Calculated properties

With r2SCANh, we obtain for PbMg23Zn8S32 in P-42m an atomic volume of 22.2 Å³/atom. Calculations on a neutral Cu vacancy in CuPtAsSe2 in Cmc21 with DFT-r2SCAN yield a total magnetic moment change ΔM upon vacancy formation of 0.00 μ_B. With DFT-r2SCAN, we obtain for La6Fe13Al in I4/mcm (remark: the magnetic order is undecided) a maximum local magnetic moment of 2.90 μ_B, a magnetic polarization J of 0.00 T, a modulus of the electron spin polarization P(E_F) of 0.00 % and a FM stabilisation energy against the most favourable competing order of -1 meV per magnetic atom. With DFT-HSE06, we obtain for KCr3O8 in C2/m a computed smallest direct band-gap energy E_g,dir of 3.38 eV, a calculated density of 2.91 g/cm^3 and a formation energy ΔE_cp relative to the most competing phases of 6 meV per atom. With r2SCAN+rVV10, we obtain for the (110) facet of Tl2HgSnTe4 in I-42m (remark: may be polar) a surface energy γ of 0.53 J m-2. With DFT-r2SCAN, we obtain for Pt32N in P-43m (no spin) a calculated density of 20.77 g/cm^3, a cohesive energy E_c of 5.60 eV/atom and a density of states at the Fermi level of 1.546 per eV per atom. Calculations on the (11-20) surface of Zr5Sn3C in P63/mcm with r2SCAN+rVV10 yield an E_vac − E_F of 4.49 eV. With HSE06 with spin-orbit coupling where it matters, averaged at 300 K, over all directions, we obtain for AgCdAlTe3 in Cm a HSE06 mean hole effective mass m_h* of 0.39 m₀. Calculations on wurtzite-derived Zn2SbN3 in Cmc2_1 with DFT-HSE06 yield an E_f of 0.12 eV/atom. Calculations on ZrSnO4 in Cmmm with G0W0 with the Bethe-Salpeter equation (from r2SCAN) yield a computed optical gap E_opt from G_0W_0 plus the Bethe-Salpeter equation of 4.11 eV, a G0W0-BSE energy of the first direct exciton of 4.11 eV and a computed excitonic binding energy entering the optical bandgap of 0.27 eV. With DFT-r2SCAN, we obtain for Sr5Si3 in I4/mcm an E_f of -0.48 eV/atom. When Sr5Si3 (I4/mcm) is measured, the formation enthalpy is -350 kJ/mol, or -0.454 eV/atom (powder, 298 K, Knudsen effusion mass spectrometry and weight loss). Calculations on Mg8RuIr7F48 in R-3 with DFT-r2SCAN (remark: the magnetic order is undecided) yield a maximum local magnetic moment of 1.19 μ_B, a magnetic polarization J of 0.13 T and a FM stabilisation energy against the most favourable competing order of 0.0 meV per magnetic atom. With DFT-r2SCAN, we obtain for ScCu2Zn9 in I4_1/amd an E_f of -0.20 eV/atom. Calculations on wurtzite InN in P6_3mc with DFT-r2SCAN yield an elongation of the Wulff shape of 1.23, a degree of flatness of the equilibrium particle shape of 1, a fraction of the Wulff shape covered by the predominant {hkl} family of 37 %, a mean surface energy of the equilibrium morphology of 1.61 J m-2, a formation energy E_f of 5 nm NPs of 0.101 eV/atom and a degree of sphericity of the equilibrium crystal habit of 0.93. With DFT-HSE06, we obtain for Cu2ZnGeTe2S2 in C2 a net magnetic moment μ of 0.00 μB per atom. Calculations on the (210) facet of TaIrSi in Pnma with the study of adsorption in BEEF-vdW (on RPBE's structures) yield a Bayesian error estimate for the CO adsorption energy (BEEF-vdW) of 0.18 eV. With DFT-r2SCAN, we obtain for MnPd3Pt4 in I4/mmm a K_0 of 212 GPa. Calculations on Fe3Co in P4/mmm with DFT-r2SCAN yield a maximum local magnetic moment of 2.90 μ_B, a magnetic polarization J of 2.50 T and a modulus of the electron spin polarization P(E_F) of 22 %. Experiment gives Fe3Co (phase not stated) a saturation magnetisation of 2.504 T (298 K). Calculations on the (211) facet of YbO in Fm-3m with r2SCAN+rVV10 yield a surface energy γ of 1.80 J m-2. Calculations on Ag8MgAs7Se16 in P-1 with r2SCANh yield a net magnetic moment μ of 0.00 μB per atom. Calculations on HgAs2O6 in P-31m with DFT-r2SCAN yield an atomic volume of 11.5 Å³/atom. Measurements on it find a volume of 11.28 Å³/atom (293 K, diffraction). With the study of a defect (r2SCAN+rVV10, against HSE06's band edges, with one trapped carrier's self-interaction removed), we obtain for Bi_{Se} in CdZn4Te4Se in Imm2 a defect formation energy for a midgap Fermi level, minimized over the allowed atomic chemical potentials of 0.97 eV and a formation energy of the defect on its preferred site (Fermi level at midgap, most favourable chemical potentials) of 0.97 eV. With the study of adsorption in the RPA (on RPBE's orbitals and r2SCAN+rVV10's structures), we obtain for the (10-1) facet of AgGe3Te4 in Pm (sites: 1) a CO adsorption energy (RPA) of 0.10 eV. Calculations on Co8N in Fm-3m with DFT-r2SCAN yield a net magnetic moment μ of 1.49 μB per atom. With DFT-r2SCAN, we obtain for interstitial He in Hf2ZrNi4Si4 in Immm a binding energy of an extra helium atom to the host lattice of -3.77 eV, a relaxation volume of one He interstitial of 6.6 Å³ and a difference in total cell magnetic moment (with minus without one interstitial He atom) of 0.00 μ_B. Calculations on V_{O}[0] in Ca4Al2Si2O11 in C2 (O-rich limit) with DFT-r2SCAN yield a ΔE_f of 5.74 eV. Calculations on the (100) surface of Yb3AlO in Pm-3m with DFT-r2SCAN yield a r²SCAN adsorption energy E_ads of molecularly adsorbed NH3 of -0.80 eV. With DFT-HSE06, we obtain for SrAu2O4 in I4_1/a a computed VBM–CBM gap of 3.28 eV. Calculations on La2GaN3 in C2/c with DFT-r2SCAN yield an atomic volume of 15.6 Å³/atom. With DFT-r2SCAN, we obtain for defect chalcopyrite ZnGa2S4 a hole polaron level depth (ε_pol − E_VBM) of 0.71 eV and a hole self-trapping energy of 0.10 eV. Calculations on the (210) facet of α-MnO2 with DFT-r2SCAN yield a surface energy γ of 1.08 J m-2. With DFT-r2SCAN, we obtain for the (0001) facet of NaAcS2 in R-3m an ionization energy of 4.32 eV.